First-principles data

Within rev-vdW-DF2, a two-dimensional (2D) nanosheet of Ge3SSeTe (P3m1) (1-layer slab) (remark: doubtful) is found to have a CBM depth below vacuum of 5.74 eV.
A two-dimensional (2D) nanosheet of orthorhombic bismuth(III) selenide (Pnma) (number of layers: 2) was studied in r2SCAN+D3(BJ), where its calculated bandgap equals 1.28 eV. In the lab, Bi2Se3 (tetradymite-type layered, R-3m) shows an optical gap of 0.52 eV (few layers, film, 6 layers, optical absorption).
Zn4Se2STe (Pm) was studied in PET-MAD-S 1.6 (machine-learned potential), where its polycrystalline shear wave velocity equals 2.370 km s⁻¹ and its Debye characteristic temperature from elastic data equals 275.6 K.
Within PBE, the (11-20) surface of Si2GeSn (R3m) (4.1 Å film, hydrogen-capped) is found to have an ionization potential of 5.04 eV.